Calculated properties

At the HSE level, Mn4HTe2Br3 in P21 shows a computed least direct gap of 1.19 eV.
According to r²SCAN+rVV10, AlCO4 in P-1 has a computed least direct gap of 1.60 eV.
At the HSE level, Co3AlTiO8 in R-3m shows a computed least direct gap of 2.70 eV, a density of 5.20 g/cm³ and an energy above competing phases of 181 meV/atom.
At the r²SCAN level, InWN3 in Pnma shows a computed least direct gap of 2.44 eV.
At the HSE level, K2NiF4-type Ca2SiO4 shows a computed least direct gap of 6.94 eV.
At the HSE level, CsRb2TlAt4 in R-3m shows a computed least direct gap of 3.74 eV.
According to r²SCAN+U, monoclinic CuO in C2/c has a computed least direct gap of 1.24 eV.
According to r²SCAN+U, MgTi3O4 in P-1 has a computed least direct gap of 1.03 eV.
At the r²SCAN+rVV10 level, Bi2CdHfS6 in Pbcn (non-spin-polarized) shows a computed least direct gap of 2.08 eV.
According to r²SCAN, Zn3WO6 in C2/c has a computed least direct gap of 2.67 eV.
According to r²SCAN+rVV10, La2Mg2Te5 in P-4m2 has a computed least direct gap of 0.72 eV.
According to r²SCAN+rVV10, Zn3O2Te in Pm has a computed least direct gap of 0.62 eV.
According to HSE, PH4Br in P4/nmm has a computed least direct gap of 5.42 eV.
According to r²SCAN+U, LiMgNiFeO4 in I-4m2 has a computed least direct gap of 2.73 eV.
According to r²SCANh, MgBe2H6 in C2/c has a computed least direct gap of 6.15 eV, a density of 1.03 g/cm³ and an energy above competing phases of 17 meV/atom.
At the HSE level, Gd3In5O12 in P-6m2 shows a computed least direct gap of 2.45 eV.
According to HSE, BiTiRuO6 in P312 has a computed least direct gap of 1.67 eV and a computed band gap with spin-orbit coupling of 1.35 eV.
At the HSE level, Ba2InNbO6 in Fm-3m shows a computed least direct gap of 5.17 eV.
At the HSE level, clinoenstatite-type MgGeO3 shows a computed least direct gap of 4.73 eV. In the lab, MgGeO3 (Pbca) shows an optical gap of 5.68 eV (polycrystal, 295 K, diffuse reflectance).
According to r²SCAN, NiAu4S3 in C2/c has a computed least direct gap of 0.36 eV.
At the HSE level, MgGaAlSnAs4 in I-4 shows a computed least direct gap of 1.58 eV.
At the HSE level, MnMoO(PO4) in C2/c shows a computed least direct gap of 3.17 eV and a computed band gap with spin-orbit coupling of 2.55 eV.
At the r²SCAN+rVV10 level, MgGa2TiO6 in P2/c shows a computed least direct gap of 3.87 eV.
At the HSE level, BaAl2I8 in P-4n2 shows a computed least direct gap of 4.45 eV.
According to r²SCAN+rVV10, LaGaTe3 in P-1 has a computed least direct gap of 0.70 eV.
According to r²SCAN, LiSi2B in P42/nmc has a computed least direct gap of 1.42 eV.
According to HSE, KAg(NO3)F in P212121 has a computed least direct gap of 4.28 eV.
At the r²SCANh level, Li27Mg6Mn5N22 in P1 shows a computed least direct gap of 0.64 eV, a density of 2.57 g/cm³ and an energy above competing phases of 44 meV/atom.
According to HSE, ScOsO4 in I41md has a computed least direct gap of 1.65 eV.
According to HSE, CaY2Te4 in Fd-3m has a computed least direct gap of 2.32 eV.
At the HSE level, RbCl in Pm-3m shows a computed least direct gap of 6.59 eV. In experiments on RbCl (NaCl type, Fm-3m), the band gap is 8.2 eV.
According to HSEsol, Rb2SbCl6 in P4/mmm has a computed least direct gap of 1.08 eV, a computed band gap with spin-orbit coupling of 0.69 eV, a density of 3.16 g/cm³ and an energy above competing phases of 1 meV/atom.